First-principles data

formula; space group; case; functional; average volume per atom [Å^3/atom]; experiment
Nb4GaS9; P3m1, no. 156; -; r2SCAN+rVV10; 25.9; -
SnAlCaN3; R3m, no. 160; -; HSE06; 12.2; -
GaOs3Zr2; P63/mmc, no. 194; -; LDA; 16.1; -
NiCo2Li; Immm, no. 71; -; r2SCAN; 11.5; -
CuIr15; Im-3m, no. 229; spin-paired calculation; r2SCAN; 14.1; -
Cs6Ag3BiTa2Te12; Fddd; -; r2SCAN+rVV10; 39.6; -
Bi4O5F2; P21; -; r2SCAN; 17.9; -
K2(HCO3)F·H2O; P21/m; -; r2SCAN+rVV10; 12.3; volume 12.69 Å³/atom (173 K, diffraction)
Na3GaSiO5; Pna21; -; r2SCAN; 12.9; -
Ir3CoTa2; I41md, no. 109; -; r2SCAN; 14.7; -
indium monosulfide (InS); I4/mcm, no. 140; -; HSEsol; 24.4; InS (Pnnm): volume 23.29 Å³/atom (diffraction)
tungsten(VI) oxide (WO3); P63cm, no. 185; -; r2SCAN+U; 15.1; WO3 (P21/c): volume 13.24 Å³/atom (diffraction)
NaCu2Ga3; P4/nmm; -; r2SCAN+rVV10; 18.5; -
CrCa2N3; P-1, no. 2; -; r2SCAN; 13.6; volume 13.78 Å³/atom (173 K, diffraction)
TiCa4N4; P-1, no. 2; -; r2SCANh; 15.6; volume 15.77 Å³/atom (diffraction)
Nb2Zr2LiGe2O; P4/nmm, no. 129; -; PBEsol; 16.6; -
CuLiKPO4; P32, no. 145; -; HSE06; 13.3; -
U2Co3Be; P63/mmc; -; PBEsol; 12.8; -
Hf13C8P3S3; P3m1, no. 156; -; r2SCAN; 15.1; -
Ca2MgIn2As2Te2; P63/mmc; -; r2SCAN+rVV10; 27.5; -
Be4HfN4; R3m; -; r2SCAN; 8.5; -
Al17Ru2Co6Ge3; Amm2, no. 38; -; r2SCAN; 13.9; -
ordered MgTe0.25Se0.75; P-43m, no. 215; -; r2SCAN+rVV10; 27.8; -
TaBiSrBaO6; Pc, no. 7; -; r2SCAN; 15.3; -
Na3Al2P3O12; Ia-3d, no. 230; -; r2SCAN; 9.7; -
SnHfAl2Mg2Na6O12; C2, no. 5; -; r2SCAN; 10.7; -
ZnYCsTe3; Cmcm, no. 63; -; HSE06+D3; 33.6; volume 35.46 Å³/atom (153 K, diffraction)
Ca6Ni16Si7; Fm-3m; -; r2SCAN; 13.7; -
WSiO5; I4/m; -; r2SCAN+rVV10; 13.4; -
TaRu3; Pm-3m; -; r2SCAN; 14.5; -
NbV3C2; Imma; -; r2SCAN; 11.9; -
Ac3BSe6; Cmc21; -; r2SCAN; 30.7; -